SnZrS3 [Pnma] by HSE06 -> computed least direct gap 1.52 eV, computed band gap with spin-orbit coupling 1.52 eV [experiment: band gap 1.16 eV (powder, optical measurement), band gap 1.21 eV (powder, optical measurement)]
Mn4ZnS5 [Imm2] by r2SCAN -> net moment 0.00 μB per atom
RbSbF6 (rubidium hexafluoroantimonate) [C2/m] by PBE -> net moment 0.00 μB per atom
LiRuZnSn [F-43m] by r2SCAN -> density 8.02 g/cm³, energy above competing phases 54 meV/atom, cohesive energy 3.35 eV/atom, states at Fermi level 0.45 per eV per atom